crystal & space group & case & method & remark & result & experimental value \\
\hline
Ga3NAs2 & P3m1 & - & PET-OMat-S (machine-learned potential) & - & V/N 19.6 Å³/atom & - \\
NaIn3P2Te2 & P-4m2 & -3% biaxial strain parallel to (001) & r²SCAN & - & theoretical direct gap E_g,dir 0.867 eV & - \\
CsInBr2 & R-3m & - & B1WC & - & theoretical band gap E_g 3.32 eV & - \\
LT-TiPtGe & - & -1.5% biaxial strain parallel to (110) & GGA-PBEsol & - & lowest zone-centre optic mode frequency (negative when imaginary) 199.7 cm-1; orientationally averaged electronic relative permittivity ε_r,∞ 19.00; direction-averaged n(0) 4.358 & - \\
GeSeS & P2/m & - & HSE06+D3(BJ) & - & theoretical direct gap E_g,dir 0.845 eV & - \\
HfIrCuAl & F-43m & - & MACE-MPA-0 (machine-learned potential) & - & B_0 177 GPa & - \\
CaPbScIn & F-43m & - & MS2 & - & V/N 26.0 Å³/atom & - \\
Au3Ag4 & Immm & uniaxial strain ε = +2.4% along [010] & EAM (force field) & - & lowest zone-centre optic mode frequency (negative when imaginary) 31.71 cm-1 & - \\
K3AgC4N4 & R3c & - & r²SCAN & - & total (electronic + ionic) dielectric constant 5.7 & - \\
Y2Ni2Te & P-6m2 & - & PET-OMat-S (machine-learned potential) & - & V/N 22.3 Å³/atom & - \\
V5Os & Cmmm & - & HSE & without LO-TO splitting & top zone-centre optical mode 329 cm-1 & - \\
LuScNb2O8 & I-4m2 & - & mBJ & - & CBM effective mass 1.26 m_0 & - \\
Mg2CdZnTe4 & P-42m & - & r²SCAN & - & lowest zone-centre optic mode frequency (negative when imaginary) 44.35 cm-1; orientationally averaged electronic relative permittivity ε_r,∞ 6.171; direction-averaged n(0) 2.484; Δn (n_e − n_o) -0.029 & - \\
TaVNi2Al2 & P-4m2 & - & vdW-DF3-opt2 & - & B_0 158 GPa & - \\
Cs2MnCl5Br & I4mm & - & r²SCAN+rVV10 & - & maximum site-projected spin moment 3.036 μ_B & - \\
Te & P3_121 & applied [0001]–[1-100] shear of +1.5% & DFT-LDA & doubtful: it relaxed to a cell whose proportions differ from the given one's by over 8%; without LO-TO splitting & top zone-centre optical mode 126 cm-1 & unstrained Te (trigonal, P3121): highest zone-centre phonon 140 cm⁻¹ (300 K, Raman scattering) \\
W4S6TeSe & Cm & - & GFN1-xTB (tight binding) & doubtful: it relaxed to a cell whose proportions differ from the given one's by over 8% & theoretical band gap E_g 1.23 eV & - \\
Eu2Co4AsP3 & Amm2 & - & HSEsol & - & theoretical band gap E_g 0.00 eV & - \\
ordered Si0.5Sn0.5 & Cm & under an applied pressure of 6 GPa & GGA-PBEsol & - & mean density of states in a window of roughly ±0.2 eV centred on E_F 0.087 states/eV per atom & - \\
K2Li2SeTe & P4mm & -2.4% uniaxial strain along [110] & GGA-PBEsol & - & theoretical band gap E_g 2.34 eV & - \\
Cr4Mg & I4/m & - & r²SCAN+rVV10 & - & mean density of states in a window of roughly ±0.2 eV centred on E_F 0.802 states/eV per atom & - \\
Ba3As5PN8O6 & P1 & - & GGA-PBEsol & doubtful: the cell isn't fully relaxed & V/N 14.4 Å³/atom & - \\
Rb3AgBr2 & I4/mmm & - & GGA-PBEsol & - & directionally averaged hole effective mass (harmonic mean) 0.821 m_0; shear modulus (VRH average) 5.54 GPa; polycrystalline Young's modulus (Hill) 14.32 GPa; C11 18.50 GPa; C12 12.62 GPa & - \\
CaIr2SiGe & I4mm & - & PET-OMat-S (machine-learned potential) & without LO-TO splitting & top zone-centre optical mode 393 cm-1 & - \\
LaLuO3 & P3m1 & - & HSE06@PBE & - & theoretical direct gap E_g,dir 6.297 eV & LaLuO3 (Pnma): optical gap 5.6 eV (at an unstated temperature, on a single crystal) \\
TaVNbRu & Imma & - & GGA-PBEsol & - & formation energy per atom -0.20 eV/atom & - \\
Ir5Ru3 & P4/mmm & - & BEEF-vdW & - & V/N 14.4 Å³/atom & - \\
Ba2Sr2Mg4Si3Ge & I4mm & - & GAM & - & theoretical band gap E_g 0.00 eV & - \\
Cs2K2Mg4SbAs3 & I4mm & +0.75% biaxial strain parallel to (001) & r²SCAN & - & lowest zone-centre optic mode frequency (negative when imaginary) 49.65 cm-1 & - \\
Cd3SbClI2 & Pm & - & GGA-PBEsol & without LO-TO splitting & top zone-centre optical mode 199 cm-1 & - \\
SnTe & R3m & - & DFT-LDA & - & theoretical direct gap E_g,dir 0.192 eV & SnTe (NaCl type, Fm-3m): band gap 0.3 eV \\
PdPt2As2 & R-3m & - & GGA-PBEsol & - & theoretical band gap E_g 0.00 eV & - \\